First-principles data

Ga2Si4Sr [Cmc21, #36], ISPIN = 1 by r²SCAN -> cell volume per atom 20.7 Å³/atom
CrO6V2Zr [Ibca, #73] by r²SCAN -> cell volume per atom 11.0 Å³/atom
Cd2KTe4Y [P-3m1, #164] by r²SCAN+rVV10 -> cell volume per atom 35.0 Å³/atom
Zr3W3Sb4Te10 [R3m] by r²SCAN+rVV10 -> cell volume per atom 24.3 Å³/atom
BaNiO3 [Pnma, #62] by r²SCAN+U -> cell volume per atom 13.2 Å³/atom; vs measured: BaNiO3 (P63mc): volume 13.20 Å³/atom (diffraction)
Ac2CuSbTe5 [Pnma, #62] by r²SCAN -> cell volume per atom 32.7 Å³/atom
CrSeTe [P3m1, #156] by r²SCAN+rVV10 -> cell volume per atom 23.4 Å³/atom
GeHg2Te4 [I-4, #82] by r²SCAN -> cell volume per atom 33.6 Å³/atom
RbBaYWO6 [P4/nmm] by r²SCAN -> cell volume per atom 14.7 Å³/atom
B4HoTa [P6/mmm, #191] by r²SCAN -> cell volume per atom 10.2 Å³/atom
Cl8InP [I-4, #82] by r²SCAN+rVV10 -> cell volume per atom 29.8 Å³/atom
MoSiW [P-62m, #189] by r²SCAN -> cell volume per atom 14.6 Å³/atom
Sr3LaAgMn2O9 [P321] by r²SCAN+U -> cell volume per atom 13.2 Å³/atom
Sc5SiTe5 [C2/m, #12] by r²SCAN+rVV10 -> cell volume per atom 26.1 Å³/atom
Ba3P [R-3m, #166] by r²SCAN+rVV10 -> cell volume per atom 53.9 Å³/atom
Cd4In6Sb12Te [I-43m, #217] by r²SCAN -> cell volume per atom 38.6 Å³/atom
CuFe [P4/mmm, #123] by OFR2 -> cell volume per atom 11.5 Å³/atom
Al6NiPt2 [P-3m1, #164] by GGA-PBEsol -> cell volume per atom 16.4 Å³/atom
B2Mo2Ta5W2 [Cmmm, #65] by r²SCAN -> cell volume per atom 14.7 Å³/atom
GeNi [Cmcm, #63] by r²SCAN -> cell volume per atom 13.0 Å³/atom; vs measured: GeNi (Pnma): volume 13.40 Å³/atom (diffraction)
Mn7O18Ti2 [C2/m, #12] by r²SCAN+U -> cell volume per atom 10.0 Å³/atom
Na3LuAt6 [C2/m] by r²SCAN -> cell volume per atom 41.8 Å³/atom
TaWCr [Imma] by GGA-PBEsol -> cell volume per atom 15.2 Å³/atom
AlBGeO5 [Pnnm, #58] by r²SCAN -> cell volume per atom 9.7 Å³/atom